Calculated properties

Crystal; Symmetry; expt.; Functional; Computed least direct gap [eV]
Cs2TiO3; Cmcm; -; HSE06; 5.14
Ca₂MgN₂; I4/mmm; -; HSE06; 0.39
NbSbO₄; Cc; NbSbO4 (Pna21): band gap 3.1 eV (powder, diffuse reflectance); r2SCAN; 3.04
YGaSeO6; P312; -; HSE06; 4.92